Simulation summary

At the r²SCAN+rVV10 level, NbMo3Ga3 (P-6m2, No. 187) shows a formation energy of -0.10 eV per atom.
According to r²SCAN+U+rVV10, MnInBr3 (Pnma, No. 62) has a largest atomic moment of 4.52 μB, a magnetisation of 0.00 T and a lead of parallel spins over the best other order of -1 meV per magnetic atom.
According to r2SCAN meta-GGA, BaLaAgSe3 (Cmcm, No. 63) has a formation energy of -1.87 eV per atom.
At the r2SCAN meta-GGA level, PuMnH8 (P4/nnc) shows a calculated band gap of 0.76 eV.
According to r2SCAN meta-GGA, SrCuN (Cmcm) has a bulk modulus of 63 GPa.
According to r2SCAN meta-GGA, Cs2CrO4 (Cmc2_1, No. 36) has a volume of 21.6 Å³ per atom. In experiments on Cs2CrO4 (Pnma), the volume is 20.71 Å³/atom (diffraction).
At the r²SCANh level, pyrochlore Lu2Ti2O7 shows a magnetic moment of 0.00 μB per atom.
According to r2SCAN meta-GGA, Sr2PbSbO6 (P2_1/c, No. 14) has a magnetic moment of 0.00 μB per atom.
At the r2SCAN meta-GGA level, CdIn2Se4 (P-42m) shows a density of 5.32 g/cm³, an energy above competing phases of -23 meV/atom and a cohesive energy of 3.02 eV/atom. Experimentally, it has a density of 5.54 g/cm³ (direct experimental density, not x-ray).
At the an optimally tuned hybrid with spin-orbit coupling level, Li2CdSnS4 (Pmn21) shows a calculated band gap of 3.98 eV. Experimentally, Li2CdSnS4 (Pmn21) has a band gap of 3.26 eV (powder, diffuse reflectance).
According to r2SCAN meta-GGA, LaYSi2 (I41md) has a calculated band gap of 0.00 eV.
According to r²SCAN+rVV10, Li4SrBi2 (R-3m) has a volume of 24.2 Å³ per atom.
According to r2SCAN meta-GGA, Na2C2O4(CO3) (P2_1/m, No. 11) has a density of 1.96 g/cm³, an energy above competing phases of 47 meV/atom and a cohesive energy of 5.32 eV/atom.
According to r2SCAN meta-GGA, BeCO3 (Fddd, No. 70) has a magnetic moment of 0.00 μB per atom.
At the r2SCAN meta-GGA level, hexagonal FeScO3 shows a volume of 11.0 Å³ per atom.
According to r2SCAN meta-GGA, Ni2B (I41/amd) has a formation energy of 0.03 eV per atom. Experimentally, Ni2B (tetragonal, I4/mcm) has a formation enthalpy of -0.22 eV/atom (298 K).
According to r2SCAN meta-GGA, Cu3N2I3 (Pmma) has a formation energy of -0.14 eV per atom.
At the DFT (PBE) level, ZrTi2Si6 (Cmcm, No. 63) (compare: mixture) shows a volume in PBE of 15.20 Å³ per atom and a formation energy in PBE of -0.585 eV per atom.
According to HSE06 hybrid DFT, Sr2LaTa3O11 (Immm) has a magnetic moment of 0.00 μB per atom.
According to r²SCAN+rVV10, Tl2CdGeTe4 (I-42m, No. 121) has a magnetic moment of 0.00 μB per atom.
At the HSE06 hybrid DFT level, PtTeSe (P2_1, No. 4) shows a calculated band gap of 1.62 eV.
According to DFT (PBE), HfIr (Pnma) has a volume of 18.2 Å³ per atom.
According to r2SCAN meta-GGA, Cs6Ni2O7 (C2/m, No. 12) has a calculated least direct gap of 0.38 eV.
At the r2SCAN meta-GGA level, U3Si2C2 (I4/mmm, No. 139) (remark: the magnetic order is undecided) shows a magnetic moment of 0.98 μB per atom.
At the r²SCAN+rVV10 level, RbSb (Cmmm, No. 65) shows a formation energy of -0.44 eV per atom. When RbSb (P212121) is measured, the formation enthalpy is -100 kJ/mol (298.15 K, National Bureau of Standards selected value).
At the r2SCAN meta-GGA level, LuAu2Sn (Fm-3m, No. 225) shows a magnetic moment of 0.00 μB per atom.
According to DFT (PBE), V3CrSiB4 (Pmmn, No. 59) (nonmagnetic calculation) has a shear modulus of 212 GPa and a Young's modulus of 501 GPa.
At the r2SCAN meta-GGA level, Y2Pd2Pb (P4/mbm, No. 127) shows a calculated band gap of 0.00 eV.
According to r2SCAN meta-GGA, KBC7 (R-3m, No. 166) has a calculated band gap of 0.53 eV.
At the r2SCAN meta-GGA level, HgZn3 (R-3m, No. 166) shows a magnetic moment of 0.00 μB per atom.
At the DFT (PBE) level, Ba5Sb3Cl (P6_3/mcm, No. 193) shows a density of 5.14 g/cm³, an energy above competing phases of -49 meV/atom and a cohesive energy of 3.48 eV/atom.
According to r2SCAN meta-GGA, NaGaSi2N4 (Pc) has a formation energy of -0.99 eV per atom.